DFT results

(100) α-arsenic telluride surface in C2/m, t_film = 7.0 Å | HSE06@PBE | ionization potential (IP) 5.08 eV
(101̄0) wurtzite mercury sulfide surface in P6₃mc, t_film = 3.6 Å | r²SCAN+D4 | ionization potential (IP) 5.58 eV; vs lab value: HgS (phase not stated): ionisation energy = 5.9 eV (photoelectric threshold)
(112̄0) lithium bismuthate surface in R3̄c, t_film = 10.9 Å | DFT-PBE | ionization potential (IP) 7.31 eV
(110) zinc blende magnesium selenide surface in F4̄3m, t_film = 8.4 Å | DFT-PBEsol | ionization potential (IP) 6.33 eV
gallium antimonide, (112̄0)-oriented slab, approximately 8 Å thick, with As on the outermost Sb sites | DFT-PBE | ionization potential (IP) 5.03 eV
Al2TeSe, sheet | DFT-PBEsol (remark: doubtful) | ionization potential (IP) 5.20 eV
(001) tantalum(V) nitride surface in Cmcm, t_film = 15.5 Å | DFT-PBE | ionization potential (IP) 4.80 eV; vs lab value: Ta3N5 (orthorhombic, Cmcm): ionisation energy = 6.2 eV (nanostructure, UPS)
Cd2SeTe in P3m1, (11-20) surface, 4.5 Å film | DFT-PBE | ionization potential (IP) 5.71 eV
(112̄0) In₄GaP₂As₃ surface in R3m, t_film = 4.2 Å | DFT-PBEsol | ionization potential (IP) 5.27 eV
LiBiSeTe in Pmn21, (100) surface, 8.9 Å film | DFT-PBEsol | ionization potential (IP) 4.93 eV
(001) lithium iodide surface in Fm3̄m, t_film = 11.8 Å | RPBE | ionization potential (IP) 5.86 eV; vs lab value: LiI (Fm-3m): ionisation energy = 7.3 eV (photoemission threshold)
molybdomenite (lead selenite), nanosheet, 1 layer thick | vdW-DF2 | ionization potential (IP) 6.07 eV
(001) ScGaO₃ surface in C2/m, t_film = 11.7 Å | DFT (LDA) | ionization potential (IP) 6.97 eV
Mg2ZnO3 in P-3m1, (10-10) surface, 10.4 Å film | SCAN | ionization potential (IP) 4.04 eV
antimony telluride in R3̄m, nanosheet, 1 layer thick | hybrid DFT (HSE06) | ionization potential (IP) 5.10 eV
ZnCl2 in P42/nmc, sheet, 5 layers | PBE+D3(BJ) | ionization potential (IP) 7.66 eV